First-principles data

Q: What does DFT-r2SCAN give for 6H-BaRuO3 (#194)?
A: The net magnetization is 0.4 μ_B/atom.
Experiment gives BaRuO3 (3C cubic perovskite, Pm-3m) a saturation moment per atom of 0.16 μB.

Q: What does r2SCAN+rVV10 give for Ni3Bi2Se2 (#166)?
A: The net magnetization is 0.0 μ_B/atom.

Q: What does DFT-r2SCAN give for alpha-Cu3V2O8 (P-1)?
A: The net magnetization is 0.0 μ_B/atom.

Q: What does DFT-r2SCAN give for La5Ru3Ga2 (#199)?
A: The net magnetization is 0.0 μ_B/atom.

Q: What does DFT-r2SCAN give for pseudobrookite Fe2TiO5?
A: The net magnetization is 0.0 μ_B/atom.

Q: What does DFT-r2SCAN give for MnPd5 (#189) (remark: the magnetic order is undecided)?
A: The net magnetization is 0.9 μ_B/atom.

Q: What does DFT-PBEsol give for ScZr2Bi (Cmcm)?
A: The net magnetization is 0.0 μ_B/atom.

Q: What does DFT-r2SCAN give for K2TeO4 (#14)?
A: The net magnetization is 0.0 μ_B/atom.

Q: What does DFT-r2SCAN give for alpha-Nb2C (#62)?
A: The net magnetization is 0.0 μ_B/atom.

Q: What does r2SCAN+rVV10 give for CeBi3S6 (P21/m) (remark: the magnetic order is undecided)?
A: The net magnetization is 0.0 μ_B/atom.

Task: estimate the DFT-r2SCAN result for Tc3Fe2Si3 (#193).
Answer: net magnetization 0.0 μ_B/atom

Q: What does vdW-DF3-opt2 give for LaTe2 (#164)?
A: The net magnetization is 0.0 μ_B/atom.

Task: estimate the r2SCAN+rVV10 result for CdSnBiAs (#9).
Answer: net magnetization 0.0 μ_B/atom

Q: What does r2SCAN+rVV10 give for CsHgBrCl2 (#123)?
A: The net magnetization is 0.0 μ_B/atom.

Q: What does r2SCAN+rVV10 give for Li2RhCu (#47)?
A: The net magnetization is 0.0 μ_B/atom.

Q: What does DFT-r2SCAN give for WGe63 (P-43m)?
A: The net magnetization is 0.0 μ_B/atom.

Q: What does r2SCAN+rVV10 give for NaCu(CO3)(SO4) (P21)?
A: The net magnetization is 0.0 μ_B/atom.

Q: What does DFT-HSE06 give for Cu2GaAlTe4 (#82)?
A: The net magnetization is 0.0 μ_B/atom.

Task: estimate the DFT-HSE06 result for SrTa4O11 (#182).
Answer: net magnetization 0.0 μ_B/atom

Task: estimate the DFT-r2SCAN result for RbAg4Cd8 (#139).
Answer: net magnetization 0.0 μ_B/atom

Q: What does r2SCANh give for Sr16Ge7RuO32 (#1)?
A: The net magnetization is 0.0 μ_B/atom.

Q: What does DFT-r2SCAN give for Li2MnN2 (#164)?
A: The net magnetization is 0.0 μ_B/atom.

Task: estimate the r2SCAN+rVV10 result for KCuZnTe2 (#119).
Answer: net magnetization 0.0 μ_B/atom

Task: estimate the DFT-r2SCAN result for Pt2TiSi (#194).
Answer: net magnetization 0.0 μ_B/atom